- RbK3Ga4H4 (#6): r²SCAN lattice parameter a 7.466 Å, lattice constant b 4.716 Å, lattice parameter c 8.150 Å, mass per unit volume 3.017 g/cc, cell angle beta (conventional cell) 111.3 °
- VAu4 (#12), (100) in-plane biaxial strain of +1%: r²SCAN lattice parameter a 9.189 Å, lattice constant b 4.031 Å, lattice parameter c 6.435 Å, mass per unit volume 16.26 g/cc, average nearest-neighbor distance 2.843 Å, min. V–1NN distance 2.866 Å
- V3GaO8 (#8), spin-polarized, FM: r²SCAN lattice parameter a 11.95 Å, lattice constant b 3.681 Å, lattice parameter c 6.420 Å, mass per unit volume 4.307 g/cc, average nearest-neighbor distance 1.791 Å, cell angle beta (conventional cell) 106.9 °
- Mo2Re2SSe7 (#8), +1.6% uniaxial deformation along [001]: r2SCAN+D3(BJ) lattice parameter a 26.46 Å, lattice constant b 3.205 Å, lattice parameter c 5.870 Å, mass per unit volume 7.863 g/cc, average nearest-neighbor distance 2.479 Å, min. S–1NN distance 2.350 Å
- Sc6Co3AsP2 (#5), at p = 5 GPa: r²SCAN lattice parameter a 8.318 Å, lattice constant b 9.670 Å, lattice parameter c 5.164 Å, mass per unit volume 5.024 g/cc, average nearest-neighbor distance 2.494 Å, min. Sc–1NN distance 2.606 Å
- Mn6Ge2P (#189), spin-unpolarized: PBEsol lattice parameter a 6.640 Å, lattice parameter c 2.624 Å, mass per unit volume 8.385 g/cc, average nearest-neighbor distance 2.337 Å
- ordered GeS0.5Se0.5 (#26): r2SCAN+rVV10 lattice parameter a 3.704 Å, lattice constant b 4.486 Å, lattice parameter c 10.73 Å, mass per unit volume 4.773 g/cc, average nearest-neighbor distance 2.456 Å
- C5H14ClN3 (#14): HSE06+D3 lattice parameter a 6.978 Å, lattice constant b 12.86 Å, lattice parameter c 10.01 Å, mass per unit volume 1.267 g/cc, average nearest-neighbor distance 1.160 Å, cell angle beta (conventional cell) 117.8 °; vs experiment: a = 6.969 Å (120 K, X-ray diffraction, on the paper's own axes)
- TiBr2Cl (#40): r2SCAN+rVV10 lattice parameter a 5.816 Å, lattice constant b 6.544 Å, lattice parameter c 11.17 Å, mass per unit volume 3.797 g/cc, average nearest-neighbor distance 2.483 Å
- Zr3InN2 (#194), at p = 4 GPa: r²SCAN lattice parameter a 3.234 Å, lattice parameter c 20.23 Å, mass per unit volume 7.548 g/cc, average nearest-neighbor distance 2.409 Å, min. Zr–1NN distance 2.273 Å, longest Zr bond length in the first coordination shell 2.279 Å
- manganese(III) sulfide (#167), (0001) in-plane biaxial strain of -1.5%: PBEsol lattice parameter a 5.598 Å, lattice parameter c 15.76 Å, mass per unit volume 4.798 g/cc, average nearest-neighbor distance 2.255 Å, min. Mn–1NN distance 2.255 Å, longest Mn bond length in the first coordination shell 2.298 Å
- GdRhGa (#189): PBEsol lattice parameter a 7.099 Å, lattice parameter c 3.851 Å, mass per unit volume 9.778 g/cc, average nearest-neighbor distance 2.725 Å, shortest Rh–X distance (X any atom) 2.609 Å
- BaVAs2O8 (#12), (001) in-plane biaxial strain of +0.5%: r²SCAN lattice parameter a 8.250 Å, lattice constant b 5.472 Å, lattice parameter c 7.754 Å, mass per unit volume 4.439 g/cc, average nearest-neighbor distance 1.797 Å, min. V–1NN distance 1.867 Å
- Li2SrGeSe4 (#121), at p = 1.5 GPa: HSE06 lattice parameter a 6.831 Å, lattice parameter c 7.975 Å, mass per unit volume 4.373 g/cc, average nearest-neighbor distance 2.501 Å, min. Sr–1NN distance 3.200 Å, longest Sr bond length in the first coordination shell 3.275 Å
- Zr8MnNi (C2/m), +1.5% uniaxial strain along [010]: r²SCAN lattice parameter a 11.27 Å, lattice constant b 3.316 Å, lattice parameter c 11.00 Å, mass per unit volume 6.823 g/cc, average nearest-neighbor distance 2.768 Å, min. Mn–1NN distance 2.694 Å
- La3In4Ge2 (C2/m), -1.5% biaxial strain in the (001) plane: r²SCAN lattice parameter a 12.07 Å, lattice constant b 4.471 Å, lattice parameter c 9.189 Å, mass per unit volume 6.938 g/cc, average nearest-neighbor distance 2.851 Å, min. In–1NN distance 2.692 Å